Simulation summary

With SevenNet-0 (machine-learned potential), we obtain for EuCuAs in I41md an average volume per atom of 21.6 Å3/atom. With r2SCAN, we obtain for orthorhombic PtAu in No. 65 an average volume per atom of 16.5 Å3/atom. With PBEsol, we obtain for rhombohedral Li3TeS3F in No. 160 an average volume per atom of 20.2 Å3/atom. With HSE06+D3, we obtain for triclinic C3H5N9 in No. 2 ((001)-plane biaxial strain: -1.5%) an average volume per atom of 9.7 Å3/atom. Experiment gives unstrained C3H5N9 (P-1) a volume of 9.92 Å³/atom (150 K, diffraction).